## lithium manganese oxide in Pmc2$_1$
r2SCAN+U results
calculated minimum direct band gap: 0.84 eV
measured: LiMn2O4 (Fd-3m): band gap = 1.2 eV

## TlIrS$_2$ in R$\bar{3}$m
r2SCAN+rVV10 results
theoretical density: 9.48 g/cc
energy relative to competing phases: 38 meV/atom
cohesion energy: 4.44 eV per atom

## CeIr2BeSi in P4/nmm
PBE results
atomic volume: 16.3 Å³ per atom

## Zr$_5$RuSn$_2$ in I4/mcm
r²SCAN results
remark: the magnetic order is undecided
maximum local magnetic moment: 0.11 μB
volume magnetization μ$_{0M}$: 0.06 T
magnitude of the spin polarisation P at the Fermi energy: 9 %
lowest energy among non-FM spin configurations, referenced to FM: 2 meV per magnetic atom

## molybdenum mononitride in P$\bar{6}$m2
r²SCAN results
atomic volume: 10.0 Å³ per atom
measured: MoN (P63mc): volume = 10.01 Å³/atom (diffraction)

## CuZn$_2$Ti$_2$F$_{14}$ in P2$_1$
r2SCAN+U results
maximum local magnetic moment: 0.73 μB
volume magnetization μ$_{0M}$: 0.00 T
lowest energy among non-FM spin configurations, referenced to FM: -52.4 meV per magnetic atom

## antiferroelectric potassium cyanide
r²SCAN results
B$_0$: 18 GPa
measured: KCN (cubic, Fm-3m): bulk modulus = 14.3 GPa (single crystal, 298 K, derived from single-crystal elastic constants)

## UNi$_4$B in P6/mmm
r²SCAN results
atomic volume: 12.2 Å³ per atom

## MnCoB in Pbam
r²SCAN results
calculated E$_g$: 0.00 eV

## rubidium telluride in P6$_3$/mmc
r2SCAN+rVV10 results
atomic volume: 41.3 Å³ per atom

## Rb$_{17}$Gd$_5$O$_{16}$ in P2$_1$/m
r²SCAN results
ΔE$_f$: -2.00 eV per atom

## Ca$_2$SnP$_2$Cl$_2$ in R$\bar{3}$m
PBE results
theoretical density: 2.95 g/cc
energy relative to competing phases: 103 meV/atom
cohesion energy: 3.70 eV per atom

## Sc2Co in I4/mcm
r²SCAN results
maximum local magnetic moment: 0.87 μB
volume magnetization μ$_{0M}$: 0.00 T
magnitude of the spin polarisation P at the Fermi energy: 0.0 %
lowest energy among non-FM spin configurations, referenced to FM: -17 meV per magnetic atom

## AuPO$_3$ in R32
PBE results
theoretical density: 2.67 g/cc
energy relative to competing phases: 46 meV/atom
cohesion energy: 4.56 eV per atom

## Cu$_2$CdO$_2$ in C2/c
r²SCAN results
ΔE$_f$: -0.72 eV per atom

## Sc2Ti2PtB5 in Cmcm
r²SCAN results
atomic volume: 11.3 Å³ per atom

## SbAs$_7$ in P1
r2SCAN+rVV10 results
ΔE$_f$: 0.04 eV per atom

## BeGa2Te4 in I-4
r2SCAN+rVV10 results
theoretical density: 5.52 g/cc
energy relative to competing phases: -8 meV/atom
cohesion energy: 3.26 eV per atom

## AuSbTe in C2/m
PBEsol results
net spin moment: 0.00 μB/atom

## MgNi$_2$GaH in P4/mmm
LDA results
ΔE$_f$: -0.41 eV per atom

## CaMgP$_2$S$_6$ in P312
PBE results
atomic volume: 26.9 Å³ per atom

## Mn2IBr2F in Cm
r2SCAN+rVV10 results
ΔE$_f$: -1.43 eV per atom

## thallium(I) fluoride in Cmcm
PBE results
theoretical density: 5.83 g/cc
energy relative to competing phases: -303 meV/atom
cohesion energy: 3.31 eV per atom
measured: TlF (Pbcm): density = 8.23 g/cm³ (277 K), cohesive energy = 582 kJ/mol, or 3.02 eV per atom (heats of formation)

## CaYON in P2$_1$/c
PBE results
atomic volume: 14.6 Å³ per atom